Simulation summary

As measured, bulk Ag2O (Pn-3m) has a band gap of 1.2 eV. Within HSEsol, a (111)-oriented surface of cuprite-type Ag2O (t_film = 10.9 Å) is found to have a computed direct band gap of 1.473 eV.
A (100)-oriented surface of LiP5 [#33] (t_film = 5.3 Å) was studied in HSE06, where its computed direct band gap equals 1.401 eV.
The (11-20) surface of Cd3SeTe2 [P3m1] (8.9 Å film) was studied in PBE, where its computed direct band gap equals 1.581 eV.
When Al0.2Ga0.8Sb (alloy, F-43m) is measured, the band gap is 0.94 eV (300 K, cast ingot, p-type 8.6e17 to 2.8e18 cm-3, optical). The (100) surface of Ga4AlSb5 [Imm2] (6.6 Å film) was studied in r2SCAN, where its computed direct band gap equals 0.462 eV.
When bulk NaSbO3 (ilmenite, R-3) is measured, the band gap is 3.6 eV. Within PBE0@PBE, a (10-11)-oriented surface of ilmenite NaSbO3 [#148] (t_film = 13.5 Å) is found to have a computed direct band gap of 4.239 eV.
A (010)-oriented surface of ordered GaP0.25As0.25Sb0.5 [#8] (t_film = 10.3 Å) was studied in RPBE, where its computed direct band gap equals 0.889 eV.
Measurements on GeSe (Pnma) find a smallest direct gap of 1.52 eV (nanostructure, 4 layers, diffuse reflectance). A 2D sheet of alpha-GeSe [#62] (thickness of 4 layers) was studied in LDA, where its computed direct band gap equals 0.825 eV.
In the lab, MgZnO2 (alloy, P63mc) shows a band gap of 4.5 eV (film). Within vdW-DF-C09, the (110) surface of MgZnO2 [P4/mmm] (4.3 Å film) is found to have a computed direct band gap of 2.711 eV.